crystal & symmetry & system & theory & remark & calculated band gap [eV] & lab value \\
\hline
hexagonal Sn$_3$Ag$_2$Au$_3$ & P6$_3$/mcm, No. 193 & - & HISS & - & 0.00 & - \\
tetragonal BiMgRb (100) & P4/nmm, No. 129 & 9.9 Å film & hybrid DFT (HSE06) & - & 0.88 & - \\
RaAs2O6 & P-31m & - & r2SCAN+rVV10 & - & 4.02 & - \\
orthorhombic CuAuLa$_2$ (110) & Pmn2$_1$, No. 31 & 7.9 Å film & DFT (LDA) & - & 0.00 & - \\
rhombohedral RhKSe$_2$ (11$\bar{2}$0) & R3m, No. 160 & 7.7 Å film & r2SCAN+D3(BJ) & - & 0.55 & - \\
monoclinic BiScSe$_3$ & Cm, No. 8 & - & HISS+SOC & - & 0.72 & - \\
trigonal MgCaTeSO$_8$ & P3m1, No. 156 & - & rSCAN & - & 3.43 & - \\
monoclinic Pt$_2$Fe$_2$Zr$_4$SbAs$_3$ & C2, No. 5 & - & MS0 & - & 0.97 & - \\
rhombohedral BaSb$_2$AlGaO$_7$ & R3, No. 146 & - & hybrid DFT (HSE06) & - & 4.46 & - \\
tetragonal SnAg (100) & I4/m, No. 87 & 10.6 Å film & hybrid DFT (HSE06) & - & 0.00 & - \\
hexagonal AlNbTi (11$\bar{2}$0) & P6$_3$/mmc, No. 194 & 9.2 Å film & DFT-PBEsol & - & 0.00 & - \\
tetragonal YLiS$_2$ & I4$_1$/amd, No. 141 & - & DFT (r2SCAN) & - & 2.42 & - \\
monoclinic SnCu$_2$Ca$_2$ (010) & C2/c, No. 15 & 11.2 Å film & r2SCAN+rVV10 & - & 0.00 & - \\
Mg2AgGaSe4 & I-42m & (100) surface, 8.9 Å film & DFT (r2SCAN) & - & 1.52 & - \\
cubic PbS$_2$ (001) & Pa$\bar{3}$, No. 205 & 10.3 Å film & hybrid DFT (HSE06) & - & 1.58 & - \\
tetragonal RhRuZr$_4$ (110) & P4/mmm, No. 123 & 6.9 Å film & hybrid DFT (HSE06) & - & 0.00 & - \\
trigonal Zn$_2$Ag$_2$MgSr & P$\bar{3}$m1, No. 164 & - & MVS & - & 0.00 & - \\
hexagonal Ta$_3$TeI$_7$ & P6$_3$mc, No. 186 & 2D form, 1 layer & HISS+SOC & - & 1.54 & - \\
hexagonal RhSr$_3$N$_3$ (0001) & P6$_3$/m, No. 176 & 13.1 Å film & HISS & doubtful & 0.38 & - \\
MgBeSe2 & Cm & (010) surface, 7.7 Å film & hybrid DFT (HSE06) & - & 3.92 & - \\
Al3GaN2PSb & Amm2 & - & DFT (LDA) & - & 0.00 & - \\
monoclinic Ni$_2$Pt$_2$CoMn (001) & P2/m, No. 10 & 12.7 Å film & r2SCAN+rVV10 & - & 0.00 & - \\
HfWSi & - & (100) film, about 10 Å thick & DFT (LDA) & - & 0.00 & - \\
Mg6AuGa & I4/mmm & (100) surface, 9.8 Å film & hybrid DFT (HSE06) & - & 0.00 & - \\
tetragonal Cd$_2$BeSeTe$_2$ (100) & I$\bar{4}$m2, No. 119 & 10.6 Å film & hybrid DFT (HSE06) & - & 2.08 & - \\
tetragonal Pb$_2$AlHf$_5$ (101) & I4/mcm, No. 140 & 12.3 Å film & hybrid DFT (HSE06) & - & 0.00 & - \\
orthorhombic Ba$_3$SiCl$_2$ (100) & Immm, No. 71 & 9.4 Å film & DFT-PBEsol & - & 0.00 & - \\
Ca3Ag2Ge4 & C2/m & - & hybrid DFT (HSE06) & - & 0.00 & - \\
rhombohedral ThNF (10$\bar{1}$0) & R$\bar{3}$m, No. 166 & 5.7 Å film & DFT-PBEsol & - & 0.60 & bulk ThNF (R-3m): band gap 3.0 eV (approximate experimental value) \\
rhombohedral PtNi$_3$Sc$_4$Se$_{14}$ & R$\bar{3}$m, No. 166 & - & hybrid DFT (HSE06) & - & 0.00 & - \\
monoclinic Cr$_2$FeS$_4$ (001) & C2/m, No. 12 & 10.2 Å film & HSEsol & - & 0.00 & - \\
tetragonal Cd$_4$MgO$_5$ (100) & I$\bar{4}$, No. 82 & 15.7 Å film & hybrid DFT (HSE06) & - & 0.84 & - \\